crystal, space group, case, experiment, functional, remark, volume [Å³ per atom]
Ga-I, -, (100) in-plane biaxial strain of +1%, unstrained Ga (Cmce): volume 19.59 Å³/atom (diffraction), SevenNet-0 (machine-learned potential), doubtful: it relaxed to a cell whose proportions differ from the given one's by over 8%, 20.4
Ni4GeSi3, R3, -, -, r2SCAN meta-GGA, -, 11.5